Simulation summary

formula & symmetry & case & method & remark & result & lab value \\
\hline
Zn4SnGeSi2N8 & P1 & - & PBEsol & doubtful: it includes the strain energy of another functional's geometry & formation energy per atom -0.51 eV atom⁻¹ & - \\
D03 NiFe₃ & - & neutral nickel monovacancy, 32 atoms per supercell & rSCAN & - & DOS within ~0.4 eV of EF 0.560 states/eV per atom; spin polarisation of the electronic states near the Fermi level -51.60 %; net magnetic moment of the simulation cell (spin only) 72.65 μ_B; largest on-site spin moment 2.989 μ_B & - \\
rhombohedral LaOF & - & - & PBEsol & - & formation energy per atom -3.89 eV atom⁻¹ & formation enthalpy = -1211 kJ/mol, or -4.184 eV/atom (powder, 298 K, oxide melt drop solution calorimetry) \\
tetragonal Zr₂Au(001) & I4/mmm & 5.7 Å thick layer & PBE & - & workfunction 3.87 eV & - \\
Hf2CrN3 & P-3m1 & - & PBE & - & DOS within ~0.4 eV of EF 0.323 states/eV per atom; spin polarisation of the electronic states near the Fermi level -10.72 %; largest on-site spin moment 1.814 μ_B & - \\
WZ InP(101̄0) & - & 7.1 Å thick layer & PBE & doubtful: it includes the strain energy of another functional's geometry & specific surface energy 0.48 J m-2 & InP (F-43m): surface energy = 0.86 J/m² ((110) face, fracture surface energy) \\
monoclinic SnGeSi₄N₈ & Pm & neutral nitrogen monovacancy (site 2 of 8), 28 atoms per supercell & PBE & - & mean outward displacement of first-shell atoms from the defect site -0.012 Å; largest displacement of a host atom 1.278 Å & - \\
trigonal TiS₂ & P3̄m1 & nanosheet, thickness of 2 layers & PBE+D3(BJ) & doubtful & DOS within ~0.2 eV of EF 0.141 states/eV per atom & - \\
stishovite (SiO2) & P42/mnm & neutral O vacancy, 24-atom cell, O-rich & r²SCAN & doubtful: it includes the strain energy of another functional's geometry & formation energy 7.02 eV & - \\
trigonal SnGe₃Si₈ & P3m1 & neutral silicon monovacancy (site 3 of 8), 36 atoms per supercell & PBEsol & - & calculated energy separation between the highest filled and lowest empty states 0.000 eV & - \\
TiCo & - & (110)-oriented film, around 12 Å in thickness & PBE & - & DOS within ~0.2 eV of EF 0.973 states/eV per atom & - \\
MgZn4Te5 & R3m & (11-20) surface, 6.5 Å film & r²SCAN & - & calculated Eg^dir 2.359 eV & - \\
MoGeO4 & Cmmm & - & PBE & not the ground state & lowest zone-center optical phonon frequency (negative if imaginary) 133.9 cm⁻¹ & - \\
purple plague (AuAl2) & Fm-3m & (110) surface, 10.7 Å film & PBE & - & workfunction 4.61 eV & - \\
alpha-quartz GeO₂(0001) & - & 7.6 Å thick layer & r2SCAN+D3(BJ) & doubtful: it includes the strain energy of another functional's geometry & specific surface energy 1.09 J m-2 & - \\
rhombohedral GaP(0001) & R3̄m & 12.6 Å thick layer & r2SCAN+D3(BJ) & - & workfunction 4.59 eV & GaP (F-43m): work function = 4.8 eV \\
Sr2CuO2I2 & I4/mmm & sheet, 1 layer & PBE+D3(BJ) & doubtful & DOS within ~0.2 eV of EF 0.136 states/eV per atom & - \\
tetragonal NiPtSi(100) & I4̄m2 & 5.8 Å thick layer & r²SCAN & - & DOS within ~0.2 eV of EF 0.275 states/eV per atom & - \\
trigonal ordered Mg₀.₂₅Zn₀.₇₅O & P3m1 & neutral magnesium monovacancy, 32-atom supercell at -2% (0001) epitaxial strain & PBE & doubtful: the moment doesn't fit the electron count, so bands are partly filled on this k-mesh & net magnetic moment of the simulation cell (spin only) 1.731 μ_B; largest on-site spin moment 0.374 μ_B & - \\
cubic AlCoMnSi(110) & F4̄3m & 7.9 Å thick layer & PBEsol & doubtful & DOS within ~0.2 eV of EF 1.163 states/eV per atom & - \\
tetragonal HfTi₂CN₂ & I4mm & neutral antisite titanium on the hafnium sublattice, 30 atoms per supercell & PBEsol & - & mean outward displacement of first-shell atoms from the defect site -0.034 Å; largest displacement of a host atom 0.042 Å & - \\
HfZrO4 & P212121 & - & PBEsol & - & volume per atom 11.5 Å³ per atom & - \\
trigonal SnTiSe(112̄0) & P3m1 & 5.0 Å thick layer & PBEsol & - & nearest-neighbor distance averaged over all atoms 2.566 Å; extent of the slab's atomic coordinates along the surface normal 4.730 Å; min. internuclear distance 2.441 Å & - \\
trigonal Zn₂BeSSe₂(112̄0) & P3m1 & 5.7 Å thick layer & PBEsol & - & specific surface energy 0.39 J m-2 & - \\